First-principles data

We ran PET-MAD-S 1.6 (machine-learned potential) on ZrSi2NbN4 in Cmmm and found that its lowest ω_opt(Γ) (< 0 if imaginary) is -453.4 cm^-1. When KLaTi2O6 in I-42m (+1% uniaxial strain along [001]) is calculated with PET-OMat-S (machine-learned potential), the average volume per atom is 12.2 Å³ per atom. We ran PBE on ordered Si₀.₅Ge₀.₅ in #164 and found that its calculated direct band gap is 0.231 eV. When zinc-blende GaSb in F-43m is calculated with HSE06, the calculated direct band gap is 0.274 eV. Measurements on it find a band gap of 0.7 eV (zincblende, 300 K). When LaNdB₄C₄ in #83 is calculated with MACE-MPA-0 (machine-learned potential), the lowest ω_opt(Γ) (< 0 if imaginary) is 101.0 cm^-1. When Cs₂S in #62 is calculated with HSE06@PBE, the calculated energy band gap is 3.32 eV. We ran r2SCAN on NbTaRuCo₅ in #25 (at 2.5 gigapascals) and found that its density of states within about 0.2 eV of the Fermi energy is 0.787 states/eV per atom. When ordered Mg₀.₅Zn₀.₅SnO₃ in #146 (at 4 gigapascals) is calculated with HSE06@PBE, the calculated energy band gap is 3.90 eV. We ran PET-OMat-S (machine-learned potential) on ZrTa₃C₄ in #12 (biaxially strained by +0.5% in the (001) plane) and found that its average volume per atom is 11.7 Å³ per atom. We ran r²SCAN+D3(BJ) on MgSn₅O₆ in #8 and found that its average volume per atom is 17.0 Å³ per atom. When HMnO₂ in #62 (Pmc2₁ symmetry before relaxation) is calculated with PBEsol (remark: not the ground state), the average volume per atom is 8.6 Å³ per atom. As measured, it has a volume of 8.72 Å³/atom (diffraction). When LaAl₂Ge₂ in #164 is calculated with PBE+D3(BJ), the average volume per atom is 22.2 Å³ per atom. In the lab, it shows a volume of 22.43 Å³/atom (diffraction). When EuTiO₃ in #221 (biaxially strained by +2.4% in the (110) plane) is calculated with PW91 (remark: doubtful), the density of states within about 0.2 eV of the Fermi energy is 0.675 states/eV per atom and the near-EF spin polarization is 71.72 %. We ran PBE0@PBE on Li₄GeO₄ in #2 (biaxially strained by +2% in the (001) plane) and found that its calculated energy band gap is 6.49 eV. When Pb2TiSnO6 in P4/mmm is calculated with PBEsol, the E_form is -1.88 eV per atom. When ordered Sr₀.₅Ca₀.₅FeO₂ in #139 is calculated with SevenNet-0 (machine-learned potential), the Hill shear modulus is 43.99 GPa, the Young's modulus (Voigt–Reuss–Hill average) is 113.1 GPa, the C11 is 230.3 GPa, the C12 is 71.95 GPa, the C13 is 25.75 GPa and the C33 is 130.9 GPa. We ran PBEsol on YHfCo₁₁ in #44 ([001], [010] shear strain component = +1.12%) and found that its density of states within about 0.4 eV of the Fermi energy is 1.224 states/eV per atom, its near-EF spin polarization is -55.12 %, its maximum atom-resolved spin moment is 1.620 Bohr magnetons, its strain-induced change in total energy is 0.255 meV per atom and its shear stress τ is 0.590 GPa. We ran SevenNet-0 (machine-learned potential) on TaSiC₂ in #186 and found that its average volume per atom is 12.2 Å³ per atom. When ZnSn₃O₄ in #99 (at 6 gigapascals) is calculated with rVV10, the calculated direct band gap is 1.416 eV. We ran LDA on GeYSb3Te7 in P3m1 and found that its conduction-band effective mass is 0.19 mₑ. We ran PET-OMAD-S (machine-learned potential) on ReAl₆ in #63 (uniaxial strain ∥ [100]: +2.4%) and found that its strain-induced change in total energy is 4.939 meV per atom and its uniaxial stress (+ tensile, − compressive) is 4.023 GPa. When SnWO₅ in #26 (biaxially strained by +1% in the (100) plane) is calculated with PBEsol (remark: doubtful), the minimum distance from O to its nearest neighbors is 1.750 Å. We ran PBEsol on PbSnSeTe in #123 ([110], [001] shear strain component = +2.4%) and found that its calculated energy band gap is 0.00 eV. When Sn2HfGeN4 in Cm is calculated with r2SCAN, the average volume per atom is 15.4 Å³ per atom.